DFT results

PET-OMAD-S (machine-learned potential) gives Zn₈Hg₂SeS₅Te₄ in R3m, #160 a B_0 of 57 GPa.

revTPSS predicts that Zr₇HfC₂N₆ in Pm, #6 (remark: doubtful: it includes the strain energy of another functional's geometry) has a formation energy from the elements of -1.7 eV/atom.

PET-OMat-S (machine-learned potential) predicts that Ge₇C in P3m1, #156 has a V/N of 21 Å³/atom.

HSE06@PBE gives a (110)-oriented surface of zinc-blende aluminum antimonide (10.9 Å thick layer) an electron affinity (EA) of 4.0 eV. In the lab, it shows an electron affinity of 3.65 eV (single crystal, (110) face, photoelectric threshold minus gap).

PBE0 predicts that Ga₅P₃As₂ in R3m, #160 has a calculated band gap of 2.4 eV. In the lab, GaAs0.4P0.6 (alloy, F-43m) shows a band gap of 2.1 eV (300 K).

DFT (r2SCAN) predicts that a neutral vacant sulfur site in O3-type sodium chromium disulfide (28 atoms per supercell) (remark: doubtful) has a calculated max. energy gap near E_F of 1.061 eV and a calculated energy separation between the highest filled and lowest empty states of 0.000 eV.

DFT-LDA gives a 2D form of matlockite-type calcium hydride bromide (1 ML) a formation energy from the elements of -1.6 eV/atom.

r2SCAN+D3(BJ) predicts that a 2D form of PtTe in R3̄m, #166 (3L) has an energy of cleavage of 0.8 J m-2.

DFT (r2SCAN) gives a (110)-oriented surface of VTaC₂ in P4/mmm, #123 (8.6 Å thick layer) (remark: doubtful: it includes the strain energy of another functional's geometry) a surface energy γ of 1.4 J m-2.

DFT (r2SCAN) gives Cd8TeSe7 in P3m1 an electron effective mass of 0.09 m₀.

DFT (PBEsol) gives a 2D form of α-stannous oxide (2L) an electron affinity (EA) of 3.6 eV. Measurements on SnO (P4/nmm) find an electron affinity of 3.8 eV (printed film about 4 nm thick, UPS).

DFT (PBEsol) gives the (111) surface of fluorite-type CoSi2 in Fm-3m (6.1 Å film) a calculated band gap of 0.0 eV.

DFT (PBEsol) gives the (100) surface of W2MoSi6 in Fmmm (9.1 Å film) a surface energy γ of 2.5 J m-2.

DFT (PBEsol) gives a slab cut parallel to the (001) plane of TiSi₂ (titanium disilicide) (thickness ~7 Å, Al replacing the outermost Si atoms) an electronic density of states near the Fermi level (within about 0.2 eV) of 0.835 states/eV per atom.

DFT (PBEsol) gives the (11-20) surface of HfZrCN in R3m (4.9 Å film) a surface energy γ of 3.5 J m-2.

WC gives the (110) surface of L10 NiFe in P4/mmm (10.5 Å film) (remark: doubtful) an electron spin polarization in an energy window around E_F of -56.23 %.

RPBE gives a (0001)-oriented surface of hexagonal SnNi₃ (8.4 Å thick layer) a workfunction of 4.6 eV.

DFT-LDA gives a neutral Ga vacancy in AlInGaPSb2 in P21 (24-atom cell, from the pure elements) (remark: doubtful) a defect formation enthalpy ΔH_f of 2.0 eV.

PW91 gives CdTi in P4/nmm, #129 a calculated band gap of 0.0 eV.

DFT (r2SCAN) predicts that the (110) surface of CrTaO4 in I41md (7.0 Å film) has a total magnetic moment per atom of 0.5 μB per atom.

DFT (PBE) gives Cu₄AgNi in Cm, #8 a V/N of 13 Å³/atom.

DFT (PBEsol) predicts that InGaAs2 in Pmc21 has a formation energy from the elements of -0.2 eV/atom.

DFT (PBE) predicts that NaLaHfZrO6 in Cm has an orientationally averaged effective hole mass (harmonic average) of 1.936 m₀.

DFT (PBE) gives Zr₂HfN₃ in I4/mmm, #139 a formation energy from the elements of -1.8 eV/atom.